compound	symmetry	experiment	method	bulk modulus K [GPa]
Si6SnGe5	P31m	-	SevenNet-l3i5 (machine-learned potential)	63
rock-salt TaC	-	bulk modulus 330 GPa (298 K, isothermal)	r²SCAN	340
TaZrNb2W2	Pmma	-	MACE-MPA-0 (machine-learned potential)	185
Sn2SiGeO8	P1	-	GGA-PBEsol	21
diamond cubic Sn	-	bulk modulus 43 GPa (diamond cubic (alpha))	MACE-MPA-0 (machine-learned potential)	36
ordered Ta0.5Nb0.5P	Pc	-	PET-MAD-S 1.6+D3(BJ) (machine-learned potential)	173
SnSi5C6	Cm	-	MACE-MPA-0 (machine-learned potential)	190
ordered Ge0.5Sn0.5O2	Pmmm	-	SevenNet-0 (machine-learned potential)	190
ordered HfSe0.25S1.75	P3m1	-	PBE+D3(BJ)	38
AuCuIn	Cmcm	-	SevenNet-l3i5 (machine-learned potential)	97
ZnSiN2	P3m1	-	GGA-PBEsol	184
Zn6MoWN8	Pm	-	SevenNet-l3i5 (machine-learned potential)	126
HfZr2CN2	P-3m1	-	PET-OMat-S (machine-learned potential)	229
Zn5S4Te	I-4m2	-	LDA	78
InGa2Al2P2As3	Pm	-	PET-OMAD-S (machine-learned potential)	68
ZnCdHg2S3Se	Pmm2	-	LDA	67